First-principles data

r2SCAN+U predicts that K16CoMo7O30(O2) (Pm) has a volume of 18 A^3/atom.
r2SCAN gives CaIrO3 (R-3) a volume of 13 A^3/atom. Experiment gives CaIrO3 (Cmcm) a volume of 11.34 Å³/atom (298 K, diffraction).